Computed values

We ran DFT (PBE) on a (110)-oriented surface of hawleyite (CdS) (6.3 Å film) and found that its calculated lowest direct band-gap energy E_dir is 1.749 eV. Measurements on bulk CdS (zincblende, F-43m) find a band gap of 2.4 eV (300 K, direct).

When the (010) surface of InAlN2 (Cm) (6.6 Å film) is calculated with HSE06@PBE, the calculated lowest direct band-gap energy E_dir is 2.176 eV. When Al0.5In0.5N (alloy, wurtzite, P63mc) is measured, the optical gap is 2.56 eV (film, sputtered on sapphire, degenerate n-type 10^20-10^21 cm-3, Burstein-Moss shifted).

We ran rSCAN on the (110) surface of NaLiSiH6 (F-43m) (10.0 Å film) and found that its calculated lowest direct band-gap energy E_dir is 2.266 eV.

We ran HSE06@PBE on WMoS2Se2 (Pm) and found that its calculated lowest direct band-gap energy E_dir is 1.917 eV. As measured, WMoS2Se2 (alloy, P63/mmc) has an optical gap of 1.74 eV (nanostructure, UV-Vis absorbance).

When the hexagonal La₂O₂S (112̄0) surface (8.0 Å film) is calculated with HSE06@PBE, the calculated lowest direct band-gap energy E_dir is 3.966 eV.

When the zinc-blende CdSe (110) surface (F4̄3m, no. 216) (6.6 Å film) is calculated with HSE06 hybrid DFT, the calculated lowest direct band-gap energy E_dir is 2.344 eV. In the lab, bulk CdSe (zincblende, F-43m) shows a band gap of 1.67 eV.

We ran HSE06@PBE on a two-dimensional crystal of ZrPCl (P3m1, no. 156) (2 layers) and found that its calculated lowest direct band-gap energy E_dir is 2.144 eV.

When InSbSeTe2 (R3m) is calculated with HSE03, the calculated lowest direct band-gap energy E_dir is 0.474 eV.

We ran DFT (PBE) on the t-ZrO₂ (100) surface (7.2 Å film) and found that its calculated lowest direct band-gap energy E_dir is 3.571 eV. Measurements on ZrO2 (tetragonal, P42/nmc) find a smallest direct gap of 5.87 eV (film, nanostructure, 5 nm layers in Al2O3 nanolaminate, Al2O3 absorption subtracted, optical transmission and reflection).

We ran HSE06@PBE on GaBAsSb (R3m) and found that its calculated lowest direct band-gap energy E_dir is 1.579 eV.

When Pb2STe (R-3m) is calculated with HSE06 hybrid DFT, the calculated lowest direct band-gap energy E_dir is 0.889 eV.

When a two-dimensional crystal of 3R-MoTe₂ (R3m, no. 160) (3 layers) is calculated with HSE06@PBE, the calculated lowest direct band-gap energy E_dir is 1.431 eV. In the lab, bulk MoTe2 (P63/mmc) shows a smallest direct gap of 1.03 eV (room-temperature photoluminescence).

We ran HSE06 hybrid DFT on the (11-20) surface of Al3P2As (P3m1) (3.9 Å film) and found that its calculated lowest direct band-gap energy E_dir is 3.033 eV.

When the HP3-SiS₂ (110) surface (7.6 Å film) is calculated with PBE0@PBE, the calculated lowest direct band-gap energy E_dir is 4.180 eV.

We ran HSE06@PBE on the ordered Mg₀.₅Zn₀.₅O (112̄0) surface (R3̄m, no. 166) (7.4 Å film) and found that its calculated lowest direct band-gap energy E_dir is 2.696 eV. Measurements on Mg0.5Zn0.5O (alloy, P63mc) find a band gap of 4.5 eV (film).

We ran HSE06@PBE on the Cs₂SeBr₆ (111) surface (Fm3̄m, no. 225) (12.3 Å film) and found that its calculated lowest direct band-gap energy E_dir is 2.924 eV.

We ran HSE06@PBE on 1T-SnS₂ and found that its calculated lowest direct band-gap energy E_dir is 2.562 eV. In experiments on it, the smallest direct gap is 2.88 eV (CdI2 type (C6), direct transition, optical absorption).

When a two-dimensional crystal of alpha-GeSe (3 layers) is calculated with PBE0@PBE, the calculated lowest direct band-gap energy E_dir is 2.026 eV. Experimentally, GeSe (Pnma) has a smallest direct gap of 1.52 eV (nanostructure, 4 layers, diffuse reflectance).

We ran PBE+D3(BJ) on ordered In₀.₅Ga₀.₅Se (P3̄m1, no. 164) and found that its calculated lowest direct band-gap energy E_dir is 0.381 eV.

We ran HSE06@PBE on B4 MgSe and found that its calculated lowest direct band-gap energy E_dir is 3.549 eV. When MgSe (zinc blende, F-43m) is measured, the band gap is 4.05 eV (300 K).

We ran HSE06 hybrid DFT on a (110)-oriented surface of roquesite (CuInS₂) (9.9 Å film) and found that its calculated lowest direct band-gap energy E_dir is 1.608 eV. As measured, bulk CuInS2 (I-42d) has a band gap of 1.55 eV (bulk).

When the ordered Cd₀.₅Zn₀.₅S (112̄0) surface (R3m, no. 160) (5.9 Å film) is calculated with HSE06 hybrid DFT, the calculated lowest direct band-gap energy E_dir is 3.269 eV.

When the (11-20) surface of Cd2SeTe (R3m) (11.1 Å film) is calculated with MS2, the calculated lowest direct band-gap energy E_dir is 1.452 eV.

We ran PBE0@PBE on the zinc-blende Si₀.₅Ge₀.₅ (110) surface (4.0 Å film, hydrogen-capped) and found that its calculated lowest direct band-gap energy E_dir is 3.611 eV.

When ordered Ga₀.₅Al₀.₅As (C2, no. 5) is calculated with DFT (PBE), the calculated lowest direct band-gap energy E_dir is 0.932 eV.

When t-HfO₂ is calculated with PBE0@PBE, the calculated lowest direct band-gap energy E_dir is 7.370 eV. As measured, HfO2 (phase not stated) has a smallest direct gap of 5.9 eV.

When the (0001) surface of hexagonal La2O3 (P-3m1) (18.1 Å film) is calculated with DFT (PBE), the calculated lowest direct band-gap energy E_dir is 4.072 eV. In the lab, La2O3 (C-form, Ia-3) shows an optical gap of 5.6 eV (film, onset of strong absorption, UV absorption edge).

We ran DFT (PBE) on the CsTlI₂ (101̄0) surface (P3̄m1, no. 164) (9.0 Å film) and found that its calculated lowest direct band-gap energy E_dir is 3.064 eV.

We ran HSE06@PBE on a two-dimensional crystal of ordered Cd₀.₅Hg₀.₅Br₂ (C2/m, no. 12) (1 layer) and found that its calculated lowest direct band-gap energy E_dir is 3.313 eV.

We ran DFT-LDA on Li₄AlTaO₆ (Amm2, no. 38) and found that its calculated lowest direct band-gap energy E_dir is 3.579 eV.

We ran HSE03 on ordered MgS₀.₅Se₀.₅ (R3̄m, no. 166) and found that its calculated lowest direct band-gap energy E_dir is 3.432 eV.

When the Li₂ScBiS₄ (010) surface (C2/m, no. 12) (7.6 Å film) is calculated with DFT-LDA, the calculated lowest direct band-gap energy E_dir is 2.283 eV.